Calculated properties

Compound  Space group  Case  Method  Result  experiment
Ag12Sn2BiP  I4/mmm, no. 139  -  GGA-PBEsol  density of states within about 0.4 eV of the Fermi energy 0.282 states/eV per atom  -
Fe2AlB2  Cmmm  +2.4% uniaxial strain along [100]  r²SCAN  density of states within about 0.2 eV of the Fermi energy 0.154 states/eV per atom; spin polarization near the Fermi level 53.57 %; maximum site-projected spin moment 1.606 μB; energy relative to the unstrained structure 6.347 meV/atom; axial stress under uniaxial loading (tensile positive) 9.282 GPa  unstrained Fe2AlB2 (orthorhombic Fe2AlB2 type, Cmmm): ordered moment 1.4 μB (for Fe, neutron powder diffraction)